| Compound | Symmetry | Case | Functional | Remark | Result | experiment |
|---|---|---|---|---|---|---|
| cubic perovskite SrCoO3 | Pm-3m | +2% biaxial strain in the (111) plane, other dimensions held | PBEsol | - | net magnetization 0.50 μB per atom | unstrained SrCoO3 (cubic perovskite, Pm-3m): saturation moment per atom = 0.5 μB |
| monoclinic CoPtCu2 | P2/m | - | PBE | - | average Cu-site bond length (12 nearest neighbors) 2.630 angstrom | - |
| Sn3Ge4Si3 | R3m | +1.8% shear strain between [1-100] and [0001] | PBE | - | calculated bandgap energy 0.00 eV | - |
| monoclinic In5P3As2 | Cm | +2.4% uniaxial strain along [010] | PBE0@PBE | doubtful: a single step from semilocal orbitals may not be sound here | calculated minimum direct band gap 0.982 eV | In5P3As2 (alloy, F-43m): band gap = 0.93 eV (film, 4 K, photoluminescence) |
| trigonal LaCeO3 | P3m1 | +2.4% biaxial strain in the (0001) plane | PBE0 | - | calculated bandgap energy 3.37 eV | - |
| trigonal Ge2InGaTe5 | P3m1 | at 3 GPa | rVV10 | - | lattice parameter a 4.197 angstrom; c lattice constant 16.34 angstrom; density 6.449 g/cm3; ⟨d_NN⟩ 2.891 angstrom; minimum first-shell distance around In 2.906 angstrom; distance from indium to the furthest atom in its first coordination sphere 3.114 angstrom | - |
| SrHg4S5 | R-3m | - | PBEsol | - | density 8.073 g/cm3; ⟨d_NN⟩ 2.767 angstrom; lattice parameter a 3.975 angstrom; c lattice constant 47.35 angstrom; average Hg-site bond length (6 nearest neighbors) 2.756 angstrom | - |
| cubic KBr | F-43m | - | r2SCAN+D4 | - | energy relative to the rock-salt phase 145.3 meV atom⁻¹ | - |
| wurtzite AlN | - | +2% uniaxial strain along [11-20] | B3PW91 | - | calculated bandgap energy 5.89 eV | unstrained AlN (adamantine, P63mc): band gap = 6.2 eV (300 K) |
| tetragonal Co2Cu3Al5 | P4/mmm | on the lattice of Pt2Cu3Al5 | r2SCAN | - | maximum site-projected spin moment 0.941 Bohr magnetons | - |
| tetragonal ScTaO4 | P-4m2 | - | PBE | doubtful | average electron effective mass 0.66 m₀ | - |
| NbAlN2 | P-6 | - | LDA | doubtful: it includes the strain energy of another functional's geometry | heat of formation -1.41 eV/atom | - |
| tetragonal Hf3TiSe8 | P-4m2 | - | PBE | doubtful: the gap is so narrow that the bands may be crossed or inverted | calculated minimum direct band gap 0.082 eV | - |
| tetragonal HfTiN2 | P4/mmm | +3% biaxial strain in the (001) plane | vdW-DF-cx | without LO-TO splitting | highest-frequency Γ mode without LO–TO splitting 571 cm⁻¹ | - |
| orthorhombic GeTeSe4 | Cmmm | at 3 GPa | PBEsol | - | density 5.707 g/cm3; ΔV/V -4.952 % | - |
| BAs | P63mc | on the lattice of BP | revPBE+D3(BJ) | without LO-TO splitting | highest-frequency Γ mode without LO–TO splitting 891 cm⁻¹ | unstrained BAs (zinc blende, F-43m): highest zone-centre phonon = 698 cm⁻¹ (single crystal, 294 K, Raman spectroscopy) |
| orthorhombic CsAu2Cl3 | Cmcm | - | PBE | - | average electron effective mass 0.66 m₀ | - |
| orthorhombic Hf2ZrNbO8 | Amm2 | -0.5% biaxial strain in the (010) plane | PBEsol | - | total energy per atom referenced to zero strain 0.642 meV atom⁻¹; average in-plane normal stress (+ tensile, − compressive) -1.579 GPa | - |
| hexagonal CoCu | P-6m2 | - | MACE-MPA-0 (machine-learned potential) | - | V/N 11.4 Å3/atom | - |
| Cs2LiSbI6 | Fm-3m | at 3 GPa | HSE06 | - | calculated minimum direct band gap 2.790 eV | - |
| trigonal Hg3STe2 | P-3m1 | - | WC | - | D(E) averaged from about 0.2 eV below to about 0.2 eV above E_F 0.485 states/eV per atom | - |
| cubic Ni | Im-3m | - | AM05 | - | calculated bandgap energy 0.00 eV | Ni (phase not stated): band gap = 0 eV (a metal, no gap) |
| hexagonal MoN | P63mc | - | PBEsol | - | V/N 11.6 Å3/atom | - |
| WSiC2 | P3m1 | +2.25% biaxial strain in the (0001) plane, other dimensions held | PBEsol | without LO-TO splitting | highest-frequency Γ mode without LO–TO splitting 725 cm⁻¹ | - |